Compound & Space group & Case & Theory & Remark & Result & observed \\
\hline
tetragonal CaTiO3 & I4/mcm, #140 & -2.25% [001] uniaxial strain, lateral dimensions fixed & rigid-ion Morse (force field) & - & strain energy per atom 6.076 meV per atom; uniaxial stress σ (positive in tension) -7.979 GPa & - \\
AuNbS3 & P21/m, #11 & - & rev-vdW-DF2 & - & DOS near E_F (about ±0.2 eV) 0.072 states/eV per atom & - \\
rutile VO2 & - & - & DFT-PBEsol & - & average volume per atom 10 Å3/atom & volume = 9.77 Å³/atom (diffraction) \\
ordered GaP0.5As0.5 & P4/mmm, #123 & in the unit cell of In2PAs & DFT-PBEsol & doubtful & DOS near E_F (about ±0.2 eV) 0.611 states/eV per atom & - \\
Ba3Ni2O6 & I4/mmm, #139 & - & OFR2 & - & DOS spin polarization near E_F 21.48 %; max. atomic spin moment m_s 0.762 Bohr magnetons & - \\
TiFe3Cd2 & P4/mmm, #123 & - & PET-OMat-S (machine-learned potential) & - & G_H 34.82 GPa; Young's modulus (Voigt–Reuss–Hill average) 92.35 GPa; C11 114.8 GPa; C12 66.10 GPa; C13 82.77 GPa; C33 103.2 GPa & - \\
Ba2HgSbBi & Cmc21, #36 & -0.75% biaxial strain parallel to (001) & DFT-r2SCAN & doubtful: the gap is so narrow that the bands may be crossed or inverted & calculated band gap 0.1 eV & - \\
ordered TiAuAl0.5In0.5 & P-4m2, #115 & - & DFT-PBEsol & doubtful & mean high-frequency relative permittivity 26.43; long-wavelength refractive index n_∞ averaged over polarisation directions 5.141 & - \\
monoclinic InNbO4 & - & +1.5% uniaxial strain parallel to [010] & LAK & - & average volume per atom 13 Å3/atom & unstrained InNbO4 (P2/c): volume = 11.96 Å³/atom (diffraction) \\
Ni2Ag2Cu3Al3 & Cm, #8 & under 9 GPa & DFT-r2SCAN & - & DOS near E_F (about ±0.2 eV) 0.355 states/eV per atom & - \\
PdCo3SiGe3 & Cm, #8 & ε_biax = -2.4% in the (100) plane, all other strains zero & HISS & - & calculated band gap 0.0 eV & - \\
KOsF6 & R-3, #148 & - & vdW-DF-cx & - & magnetization M 0.4 μ_B/atom & - \\